Computed values

Calculations on H$_{2}$Se (space group P4$_{2}$nm) with rev-vdW-DF2 yield a volume per atom of 16.6 Å³/atom.
Calculations on CoCuFePd (space group Pmmm) with vdW-DF-cx yield a volume per atom of 12.2 Å³/atom.
Calculations on GeSc2SeTe3 (space group Imm2) (-3% uniaxial strain along [010]) with PET-OMAD-S+D3(BJ) (machine-learned potential) yield a strain energy per atom of 12.37 meV per atom and a uniaxial tensile stress (negative in compression) of -5.492 GPa.
Calculations on N$_{2}$OSiSn (space group Cc) with SevenNet-0+D3(BJ) (machine-learned potential) yield an arithmetic mean of the Voigt and Reuss shear moduli of 43.51 GPa, an E$_{Hill}$ of 107.2 GPa, a Poisson's ratio from the Hill-averaged bulk and shear moduli of 0.232, a polycrystalline longitudinal sound velocity of 5.452 km s⁻¹, a transverse acoustic velocity v$_{T}$ in polycrystalline form of 3.222 km s⁻¹ and a Debye temperature derived from elastic moduli of 429.8 K.
Calculations on cristobalite-type AsBO$_{4}$ ((001) in-plane biaxial strain of +1.5%) with PET-OMat-S (machine-learned potential) yield a volume per atom of 12.2 Å³/atom. Experiment gives unstrained AsBO4 (I-4) a volume of 11.26 Å³/atom (diffraction).
With PBE, we obtain for NbO$_{4}$Ru (space group Cmmm) (at 10 GPa) a volume per atom of 11.0 Å³/atom.
Calculations on C$_{2}$GeSi$_{3}$ (space group P6$_{3}$mc) with PET-OMat-S (machine-learned potential) (remark: without LO-TO splitting) yield a maximum zone-center phonon frequency (no LO-TO splitting) of 823 cm⁻¹.
With LDA, we obtain for AsCr$_{2}$ (space group P4/nmm) ((001) in-plane biaxial strain of -1%) a volume per atom of 12.2 Å³/atom. In the lab, unstrained AsCr2 (P4/nmm) shows a volume of 13.64 Å³/atom (diffraction).
With GFN1-xTB (tight binding), we obtain for PbSi$_{3}$Sn$_{4}$ (space group Pmm2) (remark: without LO-TO splitting) a maximum zone-center phonon frequency (no LO-TO splitting) of 401 cm⁻¹.
Calculations on S$_{3}$Se$_{3}$Ti$_{2}$Zr (space group P3m1) (uniaxial strain ε = +3% along [1-100]) with rev-vdW-DF2 yield an average lateral strain of -0.640 %.
With LDA+SOC, we obtain for S$_{2}$Zr (space group P6$_{3}$/mmc) (remark: doubtful) an electronic density of states near the Fermi level (within about 0.2 eV) of 0.220 states/eV per atom.
With PBEsol, we obtain for Zn4SeTe3 (space group P-4m2) a volume per atom of 26.5 Å³/atom.